Task: estimate the SCAN result for a (110)-oriented film of WSi₂ (≈11-Å-thick layer).
Answer: density of states within about 0.2 eV of the Fermi energy 0.396 states/eV per atom

Q: What does DFT-r2SCAN give for the VMoN₂(101̄0) surface (P3̄m1, #164) (d_slab = 4.8 Å)?
A: The work function φ is 4.53 eV.

Q: What does DFT-PBEsol give for the bcc Ta(111) surface (d_slab = 5.7 Å)?
A: The density of states within about 0.2 eV of the Fermi energy is 1.117 states/eV per atom.

Task: estimate the DFT-PBEsol result for NiAs-type PtSn (P6₃/mmc, #194).
Answer: V/N 20.0 A^3/atom
In experiments on it, the volume is 19.91 Å³/atom (diffraction).

Q: What does PET-OMat-S (machine-learned potential) give for a neutral Cu interstitial in SrCuP (P63/mmc) (24-atom cell, from the pure elements) (remark: doubtful)?
A: The energy of formation is 2.36 eV.

Q: What does DFT-PBEsol give for a neutral Ga-on-Sb antisite (next to 3 Ga and 1 In) in In2Ga3As3Sb2 (Cm) (30-atom cell)?
A: The average outward relaxation of the first-neighbor shell around the defect is -0.166 Å and the displacement d_max of the most displaced host atom is 0.173 Å.

Task: estimate the DFT-PBE result for the (11-20) surface of InGaO3 (R3c) (7.9 Å film).
Answer: ionization energy 6.99 eV

Q: What does DFT-r2SCAN give for CaCu5-type LaNi₅?
A: The net magnetic moment μ is 0.29 Bohr magnetons per atom.

Q: What does DFT-PBE give for the Ga₂Al₃As₃Sb₂(010) surface (Cm, #8) (d_slab = 8.4 Å)?
A: The surface energy per unit area is 0.55 J/m^2.

Task: estimate the DFT-PBE result for the point defect C_N (site 7 of 8) in GeSi₅N₈ (Pm, #6) (x_C = 12.5%).
Answer: cell spin magnetic moment 1 Bohr magnetons and largest single-site spin moment (m_max) 0.758 Bohr magnetons

Q: What does revPBE give for the TiAlAs(010) surface (Fdd2, #43) (d_slab = 6.7 Å)?
A: The density of states within about 0.2 eV of the Fermi energy is 0.894 states/eV per atom.

Task: estimate the DFT-r2SCAN result for the point defect Ge_Be in Be₄NiSi (F4̄3m, #216) (site fraction 1/16).
Answer: density of states within about 0.4 eV of the Fermi energy 0.251 states/eV per atom

Q: What does MACE-MPA-0 (machine-learned potential) give for ZnCdGeSiO₆ (Pc, #7)?
A: The K0 is 206 GPa.

Task: estimate the DFT (LDA) result for the GaAlN₂(100) surface (Pmn2₁, #31) (d_slab = 7.9 Å) (remark: doubtful: it includes the strain energy of another functional's geometry).
Answer: surface energy per unit area 2.23 J/m^2

Task: estimate the LAK result for the neutral point defect Si_Ge (site 3 of 11) in Ge₁₁Si (P1, #1) (supercell of 36 atoms, under silicon-rich conditions) (remark: doubtful: it includes the strain energy of another functional's geometry).
Answer: energy of formation 0.00 eV

Task: estimate the PW91 result for bcc Li.
Answer: density of states within about 0.4 eV of the Fermi energy 0.474 states/eV per atom

Task: estimate the r2SCAN+rVV10 result for a sheet of Hf4P2SeS3Cl2 (remark: doubtful).
Answer: ionization energy 5.54 eV

Q: What does DFT-PBE give for the MgPtO₂(112̄0) surface (R3̄m, #166) (d_slab = 4.5 Å)?
A: The density of states within about 0.2 eV of the Fermi energy is 0.925 states/eV per atom.

Q: What does Stillinger-Weber (force field) give for Zn₄Te₂SeS (P4̄2m, #111)?
A: The K0 is 82 GPa.

Q: What does PET-MAD-S 1.6 (machine-learned potential) give for Rb₂CdI₄ (I4/mmm, #139)?
A: The K0 is 13 GPa.

Q: What does vdW-DF-cx give for the WZ InP(112̄0) surface (d_slab = 6.3 Å)?
A: The calculated bandgap is 1.29 eV.
In experiments on InP (P63mc), the band gap is 1.42 eV (nanostructure, 300 K, photoluminescence).

Q: What does DFT-r2SCAN give for the YScInN₃(110) surface (I4mm, #107) (d_slab = 4.7 Å)?
A: The electron affinity is 2.71 eV.

Q: What does DFT-PBEsol give for a neutral Ti vacancy in TiNbAl6 (Cmmm) (32-atom cell, from the pure elements)?
A: The energy of formation is 2.51 eV.

Task: estimate the LAK result for YAl5N6 (C2/m).
Answer: V/N 9.5 A^3/atom